As measured, InCl (P213) has a formation enthalpy of -44.5 kcal/mol (298 K). Calculations on alpha-InCl with PBEsol yield a formation energy of -0.81 eV per atom. Measurements on CdCl2 (R-3m) find a band gap of 6.4 eV (single crystal, near-normal-incidence reflectance). Calculations on CdCl2 (space group R-3m) with HSE06 yield a theoretical band gap of 5.13 eV. With HSE06+D3, we obtain for rhombohedral Na$_3$Sn$_2$ClF$_6$ (space group R-3c) a volume of 16.3 Å³ per atom. Experimentally, MnSiO3 (P-1) has a formation enthalpy of -315.7 kcal/mol, or -2.738 eV/atom (298 K, crystalline). Calculations on monoclinic MnSiO$_3$ (space group P2$_1$/c) with rVV10 yield a formation energy of -2.31 eV per atom. With r²SCAN+D4, we obtain for topaz-OH (Al$_2$SiO$_4$(OH)$_2$) (space group Pnma) a lattice constant a of 8.939 Å, a lattice constant b of 8.501 Å and a lattice constant c of 4.656 Å. As measured, MgB4 (Pnma) has a formation enthalpy of -105.1 kJ/mol (298 K). Calculations on orthorhombic magnesium boride MgB$_4$ (space group Pnma) with vdW-DF3-opt2 yield a formation energy of -0.14 eV per atom. Measurements on BaF2 (Fm-3m) find a band gap of 10.5 eV. Calculations on cubic BaF2 (space group Fm-3m) with HSE06+D3 yield a theoretical band gap of 8.87 eV. Experiment gives W (Im-3m) a shear modulus of 160.6 GPa (293 K), a Young's modulus of 411 GPa (bcc), a Poisson's ratio of 0.28 (wire), a C11 of 502 GPa (single crystal, 298 K) and a C12 of 201 GPa (single crystal). Calculations on body-centered cubic W with RPBE yield an isotropic shear modulus of 147 GPa, an isotropic Young's modulus of 379 GPa, an isotropic Poisson's ratio of 0.286, an elastic constant C11 of 506 GPa, an elastic constant C12 of 190 GPa and an elastic constant C13 of 190 GPa. In the lab, Ga4SnSe7 (Pc) shows a volume of 26.25 Å³/atom (293 K, diffraction). With LDA, we obtain for monoclinic gallium tin selenide Ga$_4$SnSe$_7$ (space group Pc) a volume of 25.1 Å³ per atom. Experiment gives InSb (F-43m) a formation enthalpy of -7.44 kcal/mol, or -0.161 eV/atom (298 K). With r²SCAN+D3, we obtain for zinc-blende InSb (space group F-43m) a formation energy of -0.21 eV per atom. Measurements on CoAs3 (Im-3) find a band gap of 0.25 eV (skutterudite, approximate). With PBE0, we obtain for skutterudite CoAs$_3$ (on the r2SCAN structure) a theoretical band gap of 1.20 eV. In experiments on Sb2Te3 (R-3m), the formation enthalpy is -58.9 kJ/mol (at 298 K, by electromotive force measurements). With MACE-MPA-0 (a learned potential that was trained on PBE), at its own relaxed structure and not DFT's, we obtain for α-Sb$_2$Te$_3$ a formation energy of -0.16 eV per atom. With r²SCAN+D3, we obtain for orthorhombic cesium samarium cadmium selenide CsSmCdSe$_3$ (space group Cmcm) a formation energy of -1.61 eV per atom. With HSEsol, we obtain for monoclinic sodium cobalt oxide Na$_7$Co$_2$O$_6$ (space group C2/c) a spin moment of Co of 2.74 μB and a spin moment of O of 0.32 μB. In experiments on CaSnO3 (Pnma), a = 3.93 Å (E2_1 (perovskite type), on the paper's own axes). With optB88-vdW, we obtain for perovskite CaSnO$_3$ a lattice constant a of 5.730 Å, a lattice constant b of 7.945 Å and a lattice constant c of 5.542 Å. Calculations on RbTiO(AsO4) (space group Pna21) with B3LYP yield a theoretical band gap of 5.23 eV. With r2SCAN, we obtain for Ba2TiGe2O8 (space group Cmm2) (on the r2SCAN+D4 structure) an electronic permittivity of 3.29. Experiment gives MnF2 (P42/mnm) a formation enthalpy of -803 kJ/mol (298 K). Calculations on rutile MnF2 (space group P42/mnm) with r2SCAN yield a formation energy of -2.89 eV per atom. Experiment gives SeCl4 (C2/c) a formation enthalpy of -188.3 kJ/mol, or -0.3903 eV/atom (298 K). Calculations on β-SeCl$_4$ with optB88-vdW yield a formation energy of -0.55 eV per atom. With B3LYP, we obtain for rock-salt CaSe an isotropic shear modulus of 33.2 GPa, an isotropic Young's modulus of 80.8 GPa, an isotropic Poisson's ratio of 0.216, an elastic constant C11 of 100 GPa, an elastic constant C12 of 21.1 GPa and an elastic constant C13 of 21.1 GPa. Measurements on CoO (Fm-3m) find a formation enthalpy of -237.9 kJ/mol (cubic, 298.15 K). With vdW-DF3-opt2, we obtain for rock-salt CoO (space group Fm-3m) a formation energy of -0.77 eV per atom. With r²SCAN+rVV10, we obtain for chalcopyrite ZnGeP$_2$ (space group I-42d) an elastic constant C33 of 138 GPa, an elastic constant C44 of 71.7 GPa and an elastic constant C66 of 70.6 GPa. When ZnWO4 (P2/c) is measured, the formation enthalpy is -1231 kJ/mol (298 K, Kubaschewski's thermochemical tables). With r²SCAN+rVV10, we obtain for ZnWO4 (space group P2/c) a formation energy of -2.18 eV per atom. In the lab, PbSiO3 (P2/c) shows a formation enthalpy of -1144.9 kJ/mol (alamosite, 298.15 K). With r²SCAN+rVV10, we obtain for alamosite (PbSiO$_3$) a formation energy of -2.41 eV per atom. When BiFeO3 (R3c) is measured, the C11 is 215 GPa (by acoustic pump-probe spectroscopy, on a single crystal). With r²SCAN+D3, we obtain for rhombohedral BiFeO3 (space group R3c) an isotropic shear modulus of 41.7 GPa, an isotropic Young's modulus of 112 GPa, an isotropic Poisson's ratio of 0.342, an elastic constant C11 of 234 GPa, an elastic constant C12 of 130 GPa and an elastic constant C13 of 55.3 GPa. In the lab, In0.5Al0.5P (alloy, F-43m) shows a smallest direct gap of 2.69 eV (film, 5 K). With HSE06+D3, we obtain for tetragonal ordered In$_{0.5}$Al$_{0.5}$P (space group I-42d) a theoretical band gap of 2.29 eV. In the lab, TaB2 (P6/mmm) shows a shear modulus of 228 GPa (powder) and a Young's modulus of 478 GPa (ceramic, 298 K, extrapolated to zero porosity). Calculations on AlB2-type TaB$_2$ with SCAN yield an isotropic shear modulus of 199 GPa, an isotropic Young's modulus of 494 GPa, an isotropic Poisson's ratio of 0.242, an elastic constant C11 of 630 GPa, an elastic constant C12 of 148 GPa and an elastic constant C13 of 226 GPa. Measurements on I (Cmce) find a = 7.159, b = 4.691, c = 9.801 Å (100 K, diffraction, on the paper's own axes). Calculations on orthorhombic I (space group Cmce) with MS2 yield a lattice constant a of 7.941 Å, a lattice constant b of 4.560 Å and a lattice constant c of 9.906 Å. With CAM-B3LYP, we obtain for Cu2ZnSnS4 (space group I-4) (on the r2SCAN structure) a theoretical least direct gap of 3.96 eV. Calculations on tetragonal barium lanthanum zinc oxide BaLa$_2$ZnO$_5$ (space group I4/mcm) with r²SCAN+D4 yield a formation energy of -3.12 eV per atom. Calculations on green phase BaGd$_2$CuO$_5$ with r²SCANh yield a spin moment of Gd of 6.89 μB and a spin moment of Cu of 0.68 μB. In the lab, MnWO4 (P2/c) shows a formation enthalpy of -1305 kJ/mol (monoclinic, 298 K). Calculations on huebnerite MnWO4 with PBE yield a formation energy of -1.96 eV per atom.